1. CaIn$_3$Ge$_4$ in I-4m2, No. 119: r2SCAN volume 27.4 Å³ per atom
2. V$_3$Rh$_2$ in I4/mmm, No. 139: r2SCAN volume 13.7 Å³ per atom
3. Ga$_6$Bi in R-3m, No. 166: r2SCAN volume 25.6 Å³ per atom
4. wurtz-kesterite Ag$_2$ZnSiS$_4$: r2SCAN volume 20.8 Å³ per atom
5. GaSe in C2/c, No. 15: vdW-DF-cx volume 21.7 Å³ per atom [experiment: GaSe (P63/mmc): volume = 24.24 Å³/atom (diffraction)]
6. Nb$_3$S$_4$ in Pmma, No. 51: r2SCAN volume 17.7 Å³ per atom
7. Hg$_7$BeSe$_8$ in P-42m, No. 111: r2SCAN+rVV10 volume 27.1 Å³ per atom
8. MgCo$_3$Zn$_2$ in R3m, No. 160: r2SCAN volume 13.2 Å³ per atom